MACE-MPA-0 (machine-learned potential) run on KCuO in C2/c, at 2.5 GPa finished: average volume per atom = 19.0 Å³ per atom [experimental value: KCuO (I-4m2) at ambient pressure: volume = 19.82 Å³/atom (diffraction)]
revPBE run on KLaHf2Se6 in P4/mmm finished: average volume per atom = 28.8 Å³ per atom
DFT-PBE run on MgHgZn2S4 in P3m1, P3m1 order with 10% unlike pairs finished: average volume per atom = 22.4 Å³ per atom
MACE-MPA-0 (machine-learned potential) run on epsilon-TaN in P-62m, uniaxial [0001] strain of +0.8% finished: average volume per atom = 11.2 Å³ per atom [experimental value: unstrained TaN (P-62m): volume = 11.34 Å³/atom (diffraction)]
PW91 run on hexagonal ZnCdAsCl in P-6m2 finished: average volume per atom = 25.8 Å³ per atom
DFT-PBE run on tetragonal LuMgAlC2 in P-4m2 finished: average volume per atom = 15.1 Å³ per atom
WC run on cubic ReO3 in Pm-3m, +0.5% (110) biaxial strain finished: average volume per atom = 13.4 Å³ per atom [experimental value: unstrained ReO3 (Pm-3m): volume = 13.02 Å³/atom (diffraction)]
PET-OMAD-S (machine-learned potential) run on high quartz (SiO2), uniaxial [11-20] strain of -1% finished: average volume per atom = 13.8 Å³ per atom [experimental value: unstrained SiO2 (P6222): volume = 13.23 Å³/atom (diffraction)]
PET-OMAD-S (machine-learned potential) run on monoclinic W2GeSi3 in Cm finished: average volume per atom = 13.8 Å³ per atom
DFT-PBEsol run on monoclinic Cu2NiSn in Pm finished: average volume per atom = 13.3 Å³ per atom [experimental value: Cu2NiSn (Fm-3m): volume = 13.26 Å³/atom (diffraction)]
DFT-PBE run on Au4PbSnP4 in Amm2 finished: average volume per atom = 21.4 Å³ per atom
PET-OMat-S (machine-learned potential) run on tetragonal Ba2ZrSnO6 in I4/m finished: average volume per atom = 14.9 Å³ per atom
DFT-r2SCAN run on TaNbN2 in C2/m finished: average volume per atom = 10.8 Å³ per atom
DFT-PBE run on tetragonal Bi2ScAlO6 in P4/mmm, under an applied pressure of 8 GPa finished: average volume per atom = 11.7 Å³ per atom
DFT-PBEsol run on orthorhombic HfSn3O8 in Pmmm, under an applied pressure of 6 GPa finished: average volume per atom = 10.6 Å³ per atom
PET-OMat-S (machine-learned potential) run on ZrNi4Zn in F-43m, +0.8% biaxial strain in the (110) plane finished: average volume per atom = 13.0 Å³ per atom